Simulation summary

formula, symmetry, case, theory, remark, result, experiment
InAlS3, P63/mmc, -, PET-OMAD-S (machine-learned potential), -, atomic volume 20.4 A^3/atom, -
sphalerite ZnSe, -, -, GGA-PBEsol, -, atomic volume 22.4 A^3/atom, volume 22.76 Å³/atom (diffraction)
rhombohedral Bi1 La1 O3, R3c, -, GGA-PBEsol, -, lattice parameter along the a axis 6.235 Å; unit cell dimension c 14.83 Å, -
L10 NiCu(110), -, 7.1 Å film, GGA-PBE, -, average nearest-neighbor distance 2.464 Å; slab thickness between the outermost nuclei 5.326 Å; closest atom–atom distance 2.439 Å, -
monoclinic Cu1 Ga1 Se1 Te1, Cc, -, PET-OMAD-S (machine-learned potential), -, isotropic shear modulus μ (Hill approximation) 24.50 GPa; VRH Young's modulus 64.55 GPa; polycrystalline Poisson's ratio ν (Hill average) 0.318; aggregate compressional wave velocity VP 3.954 km s⁻¹; aggregate shear-wave velocity VS 2.044 km s⁻¹; Debye temperature (elastic) 236.0 K, -
tetragonal Ge1 Si1 Sn2, P-4m2, -, HSE, -, theoretical largest gap near EF 0.776 eV; theoretical electronic gap between occupied and empty levels 0.776 eV, -
Ca2SnPCl3, P4/mmm, "S substituting for P, 1 in 4", GGA-PBEsol, -, electronic density of states near the Fermi level (within about 0.4 eV) 0.165 states/eV per atom, -
1T-TiSSe, -, "two-dimensional crystal, 5 layers", rVV10, -, cleavage energy 0.45 J/m2, -
monoclinic Pb3 S3 Se2 Sn3 Te1, Cm, -, SevenNet-0 (machine-learned potential), -, highest Γ-point phonon frequency of the simulation cell 173.8 cm^-1; mixing enthalpy with respect to R3m PbSnSSe and R3m PbSnSTe 2.384 meV per atom, -
HgAs2O6, P-31m, "(11-20) surface, 9.9 Å film", GGA-PBE, -, surface energy per unit area 0.41 J/m2, -
Ga-I(010), -, 15.5 Å film, PET-OMAD-S (machine-learned potential), -, surface energy per unit area 0.85 J/m2, Ga (Cmce): mean surface energy 0.77 J/m² (293 K)
cubic H1 Li1, Fm-3m, "substitutional Ga impurity at the Li site, 1 in 27", GGA-PBE, -, "lattice parameter along the a axis 4.083 Å; doped-site bond distance d_avg, averaged over the 6 nearest neighbours 2.250 Å; relative change in volume per atom 4.412 %", -
hexagonal close-packed Ti, -, "Hf substitutional, 1 in 36", r²SCAN, -, "lattice parameter along the a axis 2.944 Å; unit cell dimension c 4.649 Å; doped-site bond distance d_avg, averaged over the 12 nearest neighbours 2.947 Å; relative change in volume per atom 0.840 %", -
corundum-type Co2O3, -, -, GGA-PBE, -, ΔEf -1.04 eV/atom, -
SnSi2Ge3, Imm2, "(010) surface, 6.1 Å film, hydrogen-capped", GGA-PBEsol, -, electron affinity 3.35 eV, -
antifluorite Na2Te(110), -, 15.5 Å film, GGA-PBE, -, average nearest-neighbor distance 3.123 Å; slab thickness between the outermost nuclei 12.90 Å; closest atom–atom distance 3.076 Å, -
tetragonal Ca1 H4 Rb2, I4/mmm, -, WC, -, theoretical E_gap 3.15 eV, -
trigonal As1 B4 N2 P1(11-20), P3m1, 7.4 Å film, LDA, "doubtful: the cells may differ in a second way, such as a distortion that only some of them made, so their differences needn't come from the stated change", E_vac − E_VBM 4.74 eV, -
monoclinic Ba1 Se2(010), C2/c, 4.8 Å film, r²SCAN, -, E_vac − E_VBM 5.47 eV, -
Mg, R-3m, "(0001) surface, 13.1 Å film", GGA-PBE, -, vacuum work function 3.71 eV, "Mg (hcp, P63/mmc): work function 3.84 eV ((0001) face)"
orthorhombic Cd1 Mg2 O3(010), Immm, 6.7 Å film, GGA-PBEsol, -, average nearest-neighbor distance 2.148 Å; slab thickness between the outermost nuclei 4.646 Å; closest atom–atom distance 2.104 Å, -
orthorhombic Mg1 O4 Zn3(010), Amm2, 11.5 Å film, LDA, doubtful: the cell's symmetry or starting geometry may have kept it from a lower structure, average nearest-neighbor distance 1.889 Å; slab thickness between the outermost nuclei 10.61 Å; closest atom–atom distance 1.833 Å, -
monoclinic Se6 Sn1 Ti1 Zr1, Cm, "two-dimensional crystal, 2 layers", LDA, -, vacuum work function 5.78 eV, -
monoclinic Mg1 O6 Zn5, Cm, "substitutional Li impurity at the Zn site (site 1 of 5), 1 in 15", GGA-PBEsol, -, "lattice parameter along the a axis 11.78 Å; unit-cell parameter b 3.233 Å; unit cell dimension c 7.645 Å; doped-site bond distance d_avg, averaged over the 4 nearest neighbours 1.980 Å; relative change in volume per atom -0.943 %", -